compound, space group, system, measured, functional, calculated band-gap energy [eV]
BaAg2Si, "P6_3/mmc, no. 194", -, -, r²SCAN, 0.0
MgZnGeSiAs4, "I-4, no. 82", -, -, PBEsol+D3(BJ), 0.9
ordered GaP0.6As0.4, "C2, no. 5", -, "GaP0.6As0.4 (alloy, F-43m): band gap 2.1 eV (300 K)", r²SCAN, 1.7
Sr3V2O8, R-3m, +1.5% uniaxial strain along [1-100], "unstrained Sr3V2O8 (R-3m): optical gap 3.75 eV (powder, diffuse reflectance edge)", DD-PBE0, 6.1
hexagonal Sb2Te, -, under uniaxial strain of -1.5% in the [11-20] direction, -, r2SCAN+D3(BJ), 0.0
Li6Ba4TaNbN8, "C2, no. 5", -, -, r²SCAN, 2.8
C10H8BrN3O2, "P2_1/m, no. 11", (001) in-plane biaxial strain of +1%, -, HSE06+D3(BJ), 3.4
C7H5IO2, "P2_1, no. 4", at a pressure of 3 GPa, -, HSE06+D3(BJ), 2.7
Ca4SnGeTe6, C2/m, -, -, r²SCAN, 1.2
Mg2CdZnTe4, "I-42m, no. 121", (001) in-plane biaxial strain of +2%, -, SCAN+rVV10, 1.8
SrLaAsSe, "C2, no. 5", -, -, HSE, 0.8
TiTa2VS8, "P2/m, no. 10", in the HfTa2VS8 lattice, -, HSE06+D3(BJ), 0.0
TiZrSnS6, "R-3, no. 148", "0% unlike-species pairs, R-3 ordering", -, LDA, 0.3
MgTi2O4, "Fd-3m, no. 227", (111) in-plane biaxial strain of -2.4%, -, LDA, 0.0
SrNi4O8, R-3m, -, -, WC, 0.0
Ti2SnSe6, P-31m, at 0.5 GPa, -, HSE06+D3(BJ), 0.0
NiSiS, "Pca2_1, no. 29", in the PtSiS lattice, -, HSE, 0.7
tetragonal bismuth titanate, -, at a pressure of 7.5 GPa, "Bi4Ti3O12 (orthorhombic layered perovskite (Aurivillius), Aea2) at ambient pressure: band gap 3.33 eV (powder, UV-vis diffuse reflectance spectroscopy)", TASK, 2.7
SrCaIrPtSn4, "Amm2, no. 38", (001) in-plane biaxial strain of -1%, -, HISS, 0.0
PbMgPF, P4/nmm, on the lattice of BaMgPF, -, DD-PBE0, 1.4
HfW2Se8, "P-3m1, no. 164", -, -, HSEsol, 0.8
CdAlCl5, Immm, -, -, SCAN, 2.2
ScTlSe2O8, "P-3m1, no. 164", -, -, mTASK, 5.4
MnNiAl2, "P4/mmm, no. 123", -, -, HSE, 0.0